DFT results

| crystal | space group | case | theory | remark | result | measured |
|---|---|---|---|---|---|---|
| ordered In0.75Al0.25As | No. 156 | - | HSE06 | - | lattice parameter a 4.234 Å; c lattice constant 13.93 Å; ρ 5.155 g cm⁻³; mean nearest-neighbour distance 2.570 Å; shortest As nearest-neighbour distance 2.466 Å; distance from arsenic to the furthest atom in its first coordination sphere 2.656 Å | - |
| Cr3Si-type Nb3Rh | - | (111) biaxial strain, ε = -1% | MACE-MPA-0 (machine-learned potential) | - | volume 17.2 Å^3/atom | unstrained Nb3Rh (Pm-3n): volume 16.73 Å³/atom (diffraction) |
| intermetallic CrMn2Ni | No. 225 | +3.6% (001) biaxial strain, out-of-plane dimension fixed | PBEsol+SOC | doubtful | near-Fermi-level density of states (DOS, window half-width ≈ 0.2 eV) 1.168 states/eV per atom; maximum spin magnetic moment on a single atom 2.722 μ_B; magnitude of the largest atomic orbital magnetic moment 0.044 μ_B | - |
| zinc indate | No. 74 | - | EV93 | - | calculated smallest direct gap 0.829 eV | - |
| ordered YSn0.25Ge0.75 | No. 8 | - | r²SCAN | - | ρ 5.995 g cm⁻³; mean nearest-neighbour distance 2.860 Å; lattice parameter a 8.716 Å; unit-cell parameter b 8.067 Å; c lattice constant 5.876 Å; conventional unit-cell parameter β 111.8 degrees | - |
| intermetallic VNbRh6 | No. 123 | - | r2SCAN+SOC | - | volume 14.0 Å^3/atom | - |
| ordered In0.5Ga0.5Te0.5S2.5 | No. 1 | - | PET-OMAD-S (machine-learned potential) | - | Θ_D (elastic) 140.4 K | - |
| ScIn2AlN4 | Amm2 | - | PBEsol | - | compression modulus 150 GPa | - |